Calculated properties

crystal; symmetry; system; theory; cell volume per atom [A^3/atom]; experiment
orthorhombic Ba2AuGe; Imma; -; DFT (PBE); 33.9; -
AlAsO4; R32; -; r2SCAN meta-GGA; 17.4; AlAsO4 (P3121): volume = 13.66 Å³/atom (diffraction)
orthorhombic KCuZrTe3; Cmcm; -; r2SCAN+rVV10; 28.9; -
monoclinic PtRhO2N; P21/c; -; r2SCAN meta-GGA; 10.4; -
NbSeS; P-3m1; -; DFT (PBE); 23.4; -
monoclinic Pb3(BO3)2; C2/m; -; vdW-DF3-opt2; 15.1; -
orthorhombic SrRuIr2B2; Cmmm; -; r2SCAN meta-GGA; 13.6; -
cubic lutetium oxyfluoride; F-43m; -; HSE06 hybrid DFT; 12.4; -
monoclinic Pb2OS; C2/m; -; r2SCAN+rVV10; 24.0; -
tetragonal lutetium monosilicide; I41/amd; -; DFT (PBE); 20.0; -
α-molybdenum disilicide; I4/mmm; -; DFT (PBE); 13.6; volume = 13.42 Å³/atom (diffraction)
Ce2CoGe; Pmmn; -; r2SCAN meta-GGA; 22.5; -
Sr4Al5; P-3m1; -; r2SCAN meta-GGA; 28.7; -
Ni2RhPt2; I4mm; -; r2SCAN meta-GGA; 13.3; -
cubic ThAu2Pb; Fm-3m; -; DFT (PBE); 24.2; -
tetragonal HgHf3Te2; P4/mmm; -; r2SCAN+rVV10; 25.8; -
monoclinic Pd2Pt3Ga; Cm; -; r2SCAN meta-GGA; 14.9; -
Sr2Pt2H; P-6m2; -; r2SCAN meta-GGA; 24.0; -
Cr3B4; Immm; -; DFT (PBE); 8.0; volume = 8.20 Å³/atom (diffraction)
monoclinic copper dichromate; C2; -; r2SCAN+U; 13.4; -
monoclinic Nd3CuAl5; P2/m; nonmagnetic calculation; r2SCAN meta-GGA; 22.6; -
hexagonal EuCuP; P63/mmc; -; r2SCAN meta-GGA; 19.4; -
anti-PbCl2-type cesium sulfide; -; -; r2SCAN+rVV10; 39.0; volume = 39.93 Å³/atom (diffraction)
tetragonal lanthanum oxychloride; -; -; r2SCAN meta-GGA; 19.6; volume = 19.46 Å³/atom (diffraction)
orthorhombic NdLuO2Se; Pnnm; -; r2SCAN meta-GGA; 18.0; -
tetragonal magnesium indium selenide; I-4; -; HSE06+D3; 27.0; -
orthorhombic calcium hydride; -; -; r2SCAN meta-GGA; 11.8; volume = 12.25 Å³/atom (150 K, diffraction)
Tl2PdCl3F; Amm2; -; r2SCAN+rVV10; 26.0; -
orthorhombic germanium monosulfide; -; -; r2SCAN+D4; 21.3; volume = 20.54 Å³/atom (diffraction)
LuCo2SiC; Cmcm; -; r2SCAN meta-GGA; 12.4; -
hexagonal ScOsGe; P-62m; -; r2SCAN meta-GGA; 16.1; -
K2H2TeO5; P-1; -; DFT (PBEsol); 15.3; -